Computed values

* aluminum nitride (AlN) in P42/mnm: B3PW91 computed minimum direct band gap 5.616 eV; vs measured: AlN (F-43m): smallest direct gap = 5.93 eV (film, spectroscopic ellipsometry)
* ZrAgPdAl in F-43m: GGA-PBEsol min. optical phonon freq. at Γ (imag. as negative) 96.60 cm⁻¹, electron-phonon coupling constant λ 0.774, electronic mean free path ℓ at 300 K 3.309 nm
* ordered Ba0.5Sr0.5NbO3 in Fm-3m, P = 7.5 GPa: r²SCAN lattice parameter along the a axis 8.039 Å, mass density 6.479 g/cm3, average nearest-neighbor distance ⟨dNN⟩ 2.176 Å
* AgCd2InSe4 in I-42m: r²SCAN min. optical phonon freq. at Γ (imag. as negative) 33.58 cm⁻¹, direction-averaged lattice contribution to the thermal conductivity at 300 K 2.244 W/(m·K), lattice thermal conductivity κ⊥ (normal to c) at 300 K 2.176 W/(m·K), κL,c(300 K) 2.382 W/(m·K), mean phonon thermal conductivity κph at 300 K, excluding phonon-isotope scattering 2.255 W/(m·K)
* K2BaMnBr6 in P-3m1: SCAN+rVV10 computed energy gap 3.01 eV
* La2LiZnSi2 in P-6m2: PET-OMAD-S (machine-learned potential) cell volume per atom 21.5 Å³ per atom
* K2HSCl in P21/m: r2SCANh computed energy gap 4.75 eV
* RbNaCdO2 in C2/m: LDA cell volume per atom 17.5 Å³ per atom